r²SCAN run on ilmenite CdTiO3, 6 GPa finished: calculated energy band gap = 3.56 eV [experiment: CdTiO3 (R-3): band gap 4.0 eV (film, 151.04 nm, UV-Vis transmission)]
HSE run on Na6H4ClF (space group C2/m) finished: calculated energy band gap = 4.88 eV
B3PW91 run on Ga5P2As3 (space group I-4m2) finished: calculated energy band gap = 2.04 eV [experiment: GaAs0.6P0.4 (alloy, F-43m): band gap 1.91 eV (300 K)]
HSE run on SrLa2SnO6 (space group R-3) finished: calculated energy band gap = 5.35 eV
r2SCANh run on GeCl2F3I (space group Cmce), 0.5 GPa finished: calculated energy band gap = 2.58 eV
revTPSS run on AgRa2ReO6 (space group Fm-3m) finished: calculated energy band gap = 0.89 eV
MS-B86bl run on Hf3Co2Li3 (space group P-62m), in the Hf3Co2Cu3 lattice finished: calculated energy band gap = 0.00 eV
HSE run on Ni5CuGe2 (space group R-3m) finished: calculated energy band gap = 0.00 eV
GGA-PBEsol run on BaSrY2O5 (space group P-1), +0.75% biaxial strain in the (001) plane finished: calculated energy band gap = 3.07 eV
GAM run on MnAgTl2Te4 (space group I-42m) finished: calculated energy band gap = 0.00 eV
GW (G₀W₀@PBE) run on InAlP2 (space group P-4m2), +1% [001] uniaxial strain finished: calculated energy band gap = 2.19 eV [experiment: Al0.5In0.5P (alloy, F-43m): smallest direct gap 2.69 eV (film, 5 K)]
HSE06+D3 run on C2H6Se6 (space group P2_1/c), -1% [010] uniaxial strain finished: calculated energy band gap = 1.38 eV
LDA run on rock-salt SnS (space group Fm-3m), at 3 GPa finished: calculated energy band gap = 0.00 eV [experiment: SnS (phase not stated) at ambient pressure: band gap 1.11 eV (77 K, optical absorption)]
GAM run on PbHg4S5 (space group I4/mmm), 1 GPa finished: calculated energy band gap = 0.00 eV
HSE run on GaScN2 (space group P-3m1) finished: calculated energy band gap = 3.10 eV
r²SCAN run on r-TiAl2, 15 GPa finished: calculated energy band gap = 0.00 eV